DFT results

Calculations on NbP (I41md) (at 3 GPa) with PBEsol yield a second-order elastic constant C44 of 112.8 GPa, an isotropic Poisson ratio (VRH) of 0.270, a longitudinal wave speed cL in a polycrystal of 7.444 km s⁻¹, a polycrystalline transverse sound velocity of 4.180 km s⁻¹ and a Debye temperature derived from elastic moduli of 557.7 K. Experimentally, NbP (tetragonal non-centrosymmetric, I41md) at ambient pressure has a C44 of 109 GPa (single crystal, 77 K, ultrasound pulse-echo).
Calculations on TaMo5Pt2 (P-4m2) with PET-OMat-S (machine-learned potential) yield a second-order elastic constant C44 of 51.97 GPa, an isotropic Poisson ratio (VRH) of 0.358, a longitudinal wave speed cL in a polycrystal of 4.993 km s⁻¹, a polycrystalline transverse sound velocity of 2.350 km s⁻¹ and a Debye temperature derived from elastic moduli of 312.6 K.
With MACE-MPA-0 (machine-learned potential), we obtain for ordered Sc0.5In0.5N (#115) a second-order elastic constant C44 of 48.39 GPa, an isotropic Poisson ratio (VRH) of 0.343, a longitudinal wave speed cL in a polycrystal of 5.869 km s⁻¹, a polycrystalline transverse sound velocity of 2.872 km s⁻¹ and a Debye temperature derived from elastic moduli of 386.1 K.
With SevenNet-0 (machine-learned potential), we obtain for Hf3ZrN4 (P-6m2) a second-order elastic constant C44 of 102.2 GPa, an isotropic Poisson ratio (VRH) of 0.322, a longitudinal wave speed cL in a polycrystal of 5.853 km s⁻¹, a polycrystalline transverse sound velocity of 2.998 km s⁻¹ and a Debye temperature derived from elastic moduli of 438.7 K.
With revPBE, we obtain for Nb1 Rh3 (#221) a second-order elastic constant C44 of 175.5 GPa, an isotropic Poisson ratio (VRH) of 0.258, a longitudinal wave speed cL in a polycrystal of 6.266 km s⁻¹, a polycrystalline transverse sound velocity of 3.577 km s⁻¹ and a Debye temperature derived from elastic moduli of 480.3 K.
With PET-MAD-S 1.6 (machine-learned potential), we obtain for CaCu2 (I4/mmm) a second-order elastic constant C44 of 26.32 GPa and an isotropic Poisson ratio (VRH) of 0.301.
Calculations on Al5 Ti2 W1 (#123) with PET-OMAD-S (machine-learned potential) yield a second-order elastic constant C44 of 90.02 GPa and an isotropic Poisson ratio (VRH) of 0.268.
Calculations on K2HgO2 (I4/mmm) with PET-OMAD-S (machine-learned potential) yield a second-order elastic constant C44 of 10.81 GPa, an isotropic Poisson ratio (VRH) of 0.294, a longitudinal wave speed cL in a polycrystal of 3.201 km s⁻¹, a polycrystalline transverse sound velocity of 1.729 km s⁻¹ and a Debye temperature derived from elastic moduli of 208.4 K.
With PET-OMAD-S+D3(BJ) (machine-learned potential), we obtain for As1 B1 Ga1 N1 (#187) a second-order elastic constant C44 of 1.94 GPa and an isotropic Poisson ratio (VRH) of 0.311.
Calculations on TaP (I41md) with PBEsol yield a second-order elastic constant C44 of 117.5 GPa, an isotropic Poisson ratio (VRH) of 0.266, a longitudinal wave speed cL in a polycrystal of 5.798 km s⁻¹, a polycrystalline transverse sound velocity of 3.272 km s⁻¹ and a Debye temperature derived from elastic moduli of 434.9 K.
Calculations on WTiC (I-4m2) with PET-OMAD-S (machine-learned potential) yield a second-order elastic constant C44 of 80.35 GPa, an isotropic Poisson ratio (VRH) of 0.311, a longitudinal wave speed cL in a polycrystal of 5.523 km s⁻¹, a polycrystalline transverse sound velocity of 2.890 km s⁻¹ and a Debye temperature derived from elastic moduli of 414.0 K.
With SevenNet-0 (machine-learned potential), we obtain for C2 Si1 W1 (#115) a second-order elastic constant C44 of 36.32 GPa, an isotropic Poisson ratio (VRH) of 0.410, a longitudinal wave speed cL in a polycrystal of 5.920 km s⁻¹, a polycrystalline transverse sound velocity of 2.309 km s⁻¹ and a Debye temperature derived from elastic moduli of 345.1 K.